| Compound | Space group | System | Theory | Remark | V/N [Å^3/atom] | expt. |
|---|---|---|---|---|---|---|
| CClAs | I4mm | at 1.5 GPa | rVV10 | - | 27.0 | - |
| PtSSe | P3m1 | at 3 GPa | r2SCAN+D3(BJ) | - | 18.3 | - |
| Ca$_{2}$BO$_{3}$F | R$\bar{3}$c | - | B3LYP | - | 22.4 | - |
| Mg$_{2}$Sc$_{2}$Ti | I4/mmm | - | PET-MAD-S 1.6 (machine-learned potential) | - | 22.4 | - |
| W$_{2}$Mn$_{3}$Au | P6$_{3}$/mmc | - | HSE06 hybrid DFT | doubtful | 15.5 | - |
| Pt5S8Se2 | P-3m1 | - | r2SCAN+D3(BJ) | - | 19.0 | - |
| PtAg | Fd$\bar{3}$m | - | HSE06 hybrid DFT | - | 16.0 | - |
| NbWMoS$_{6}$ | P3m1 | -1.5% uniaxial strain along [11-20] | rVV10 | - | 18.7 | - |
| Ta$_{2}$OsIr$_{2}$NiZn$_{2}$ | P$\bar{4}$m2 | - | DFT (PBEsol) | - | 14.3 | - |
| Sb2STe2 | Cm | at 3 GPa | PET-OMAD-S+D3(BJ) (machine-learned potential) | - | 24.7 | - |
| Bi4SSeTe4 | Cm | - | r2SCAN+D3(BJ) | - | 32.2 | - |
| ZrIrSi | P$\bar{6}$2m | - | PET-MAD-S 1.6 (machine-learned potential) | - | 16.6 | - |
| LaZr2Pd2 | I4/mmm | - | PET-OMat-S (machine-learned potential) | - | 23.8 | - |
| zinc chloride | Pnnm | - | DFT (PBEsol) | - | 20.3 | ZnCl2 (P21/c): volume = 25.33 Å³/atom (diffraction) |
| MoRu$_{8}$ | I4/mmm | - | DFT (PBEsol) | - | 13.6 | - |
| Sc$_{3}$GeN | Pm$\bar{3}$m | - | DFT (PBEsol) | - | 16.0 | - |
| Al4IrNiCo2 | Pmm2, orthorhombic | - | DFT (PBEsol) | - | 12.0 | - |
| LiSr$_{4}$TaNb$_{2}$O$_{12}$ | I4/mmm | - | r2SCAN meta-GGA | - | 13.0 | - |
| β-acetonitrile (C$_{2}$H$_{3}$N) | Cmc2$_{1}$ | at 6 GPa | r2SCAN+D3(BJ) | - | 7.5 | C2H3N (Cmc21) at ambient pressure: volume = 10.74 Å³/atom (206 K, diffraction) |
| C$_{2}$N$_{2}$Te | Cmce | at 4.5 GPa | r2SCAN+D3(BJ) | - | 17.3 | - |
| SrTa$_{4}$O$_{11}$ | P6$_{3}$22 | at 4 GPa | PET-OMat-S (machine-learned potential) | - | 13.2 | SrTa4O11 (P6322) at ambient pressure: volume = 13.05 Å³/atom (295 K, diffraction) |
| C12H4I4O2S4 | P-1 | at 4.5 GPa | r2SCAN+D3(BJ) | - | 14.1 | C12H4I4O2S4 (P-1) at ambient pressure: volume = 17.76 Å³/atom (300 K, diffraction) |
| WRu$_{4}$ | I4/m | - | HSE06 hybrid DFT | - | 13.8 | - |
| C$_{2}$ZnN$_{2}$ | I$\bar{4}$2d | at 4 GPa | r2SCAN+D3(BJ) | - | 14.5 | - |
| MgCdZn$_{4}$Se$_{6}$ | P3m1 | -1.5% uniaxial strain along [1-100] | r2SCAN meta-GGA | - | 24.1 | - |
| 27H-silicon carbide | - | +0.5% biaxial strain in the (0001) plane | r2SCAN+D3(BJ)-ATM | - | 10.4 | unstrained SiC (R3m): volume = 10.36 Å³/atom (diffraction) |
| silicon disulfide | C222$_{1}$ | - | DFT (PBEsol) | - | 23.5 | SiS2 (I-42d): volume = 21.34 Å³/atom (diffraction) |
| Sr$_{3}$Ge$_{2}$O$_{7}$ | I4/mmm | -1.5% uniaxial strain along [110] | rigid-ion Morse (force field) | - | 12.3 | - |
| CaY$_{2}$ZrO$_{6}$ | R3 | - | HSE06 hybrid DFT | - | 14.0 | - |
| CoPt4Ni3 | I4/mmm | - | r2SCAN meta-GGA | - | 13.2 | - |
| Rb2LiSbF6 | Fm-3m | - | HSE06 hybrid DFT | - | 16.3 | - |
| In2AlP3 | I4/mmm | - | DFT-LDA | - | 18.7 | - |